formula  space group  system  method  remark  result  experiment
In4Ga3As7  R3m  -  DFT-HSE06  -  calculated band gap 0.44 eV  -
PdGeTe  F-43m  -  SevenNet-l3i5 (machine-learned potential)  -  elastic modulus C11 91.66 GPa; elastic modulus C12 74.09 GPa; elastic modulus C44 -16.33 GPa  -
Sr3Sc2O5S  P4/mmm  biaxial ε_∥ = +0.75%, (001) plane  DFT-r2SCAN  -  lowest ω_opt(Γ) (< 0 if imaginary) 20.63 cm⁻¹; average high-frequency dielectric constant 4.200; isotropically averaged refractive index n(λ → ∞) 2.049; linear birefringence (e-ray index minus o-ray index) -0.007  -
Mn2RhIn  F-43m  in the unit cell of Mn2CoIn  DFT-r2SCAN  -  lowest ω_opt(Γ) (< 0 if imaginary) 175.1 cm⁻¹  -
BaAg2SiS4  I222  -  DFT-HSE06  -  calculated minimum direct band gap 2.264 eV  BaAg2SiS4 (I-42m): smallest direct gap 2.7 eV (powder, diffuse reflectance)
Hf2Ti2SSe7  P3m1  (0001) biaxial strain, ε_∥ = +2%, ε_⊥ = 0  r²SCAN+D3(BJ)  -  lowest ω_opt(Γ) (< 0 if imaginary) 15.07 cm⁻¹  -
SrPtAs  P-6m2  -  MACE-MPA-0 (machine-learned potential)  -  E_form -1.03 eV/atom  -
ZnSc2HfO6  R-3  -  GW (G0W0 from PBEsol)  -  calculated minimum direct band gap 6.671 eV  -
ordered Mg0.75Zn0.25S  I-42m  -  DFT-HSE06  -  calculated minimum direct band gap 4.203 eV  -
ordered Cs0.2Rb0.8I  Immm  -  DFT (LDA)  -  conduction-band effective mass 0.31 m₀  -
AuCu  Pmma  -  DFT-PBEsol  -  DOS within ~0.2 eV of E_F 0.273 states/eV per atom; Fermi velocity averaged over the Fermi surface 10.52 10⁵ m/s; ΔE (vs. I41/amd phase) -17.98 meV atom⁻¹  -
NaAlS2  C2/c  -  DFT-PBEsol  -  Debye temperature from elastic constants 313.1 K  -
orthorhombic CsPbBr3  Pnma  -  DFT-PBEsol  -  average volume per atom 36.7 A^3/atom  volume 39.83 Å³/atom (diffraction)
Pt2Au3  R-3m  (0001) biaxial strain, ε_∥ = +2%, ε_⊥ = 0  DFT-r2SCAN  -  DOS within ~0.2 eV of E_F 0.460 states/eV per atom; strain energy 17.13 meV atom⁻¹; ⟨σ_∥⟩ (tension positive) 7.679 GPa  -
AgAl5  C2/m  in the unit cell of NiAl5  DFT-PBEsol  -  ρ(300 K) 4.7 μΩ-cm  -
HfPd6In  P4/mmm  -  rMS-RPBEl  -  average volume per atom 15.8 A^3/atom  -
GaAl2N3  I4/mmm  at 20 GPa  DFT-r2SCAN  without LO-TO splitting  ω_max(Γ) 803 cm⁻¹  -
ScGaN2  P1  -  DFT-r2SCAN  -  E_form -1.18 eV/atom  -
ordered HfS1.5Se0.5  P-3m1  -  HSE06+D3(BJ)  -  average volume per atom 21.9 A^3/atom  -
lithium gallium telluride  I4/mcm  -  BEEF-vdW  without LO-TO splitting  ω_max(Γ) 320 cm⁻¹  LiGaTe2 (I-42d): highest zone-centre phonon 340 cm⁻¹ (Raman and infrared spectra)
NaLiTiF6  P312  -  QSGW  -  calculated band gap 10.97 eV  -
Ga2S2Te  Cc  under uniaxial strain of -3% in the [100] direction  PET-MAD-S 1.6 (machine-learned potential)  -  average volume per atom 25.4 A^3/atom  -
IrPt3Rh4  R-3m  -  DFT-HSE06  without LO-TO splitting  ω_max(Γ) 239 cm⁻¹  -
1T-hafnium ditelluride  P-3m1  -  vdW-DF-cx  -  DOS within ~0.4 eV of E_F 0.293 states/eV per atom  -
Ta3MoCo2  Fmm2  -  MS1  -  DOS within ~0.2 eV of E_F 0.845 states/eV per atom  -
WMoPt2  I4/mmm  -  LDA (VWN)  -  DOS within ~0.2 eV of E_F 0.778 states/eV per atom; Fermi velocity averaged over the Fermi surface 3.918 10⁵ m/s  -
Pb5S4Se  C2/m  -  DFT-HSE06  doubtful  conduction-band effective mass 0.16 m₀  -
MgCdZnS3  R3m  -  HSE12s  -  calculated minimum direct band gap 2.979 eV  -
Sc2RuNi  Fm-3m  -  HSE03+SOC  -  calculated band gap 0.00 eV  -
WMo2  Fd-3m  in the unit cell of WCr2  DFT-r2SCAN  without LO-TO splitting  ω_max(Γ) 548 cm⁻¹  -
MnZnGa  P4/nmm  -  SevenNet-0 (machine-learned potential)  without LO-TO splitting  ω_max(Γ) 225 cm⁻¹  -
Ga2AlNP2  I-4m2  biaxial ε_∥ = -1.2%, (001) plane  DFT-HSE06  -  calculated band gap 1.41 eV  -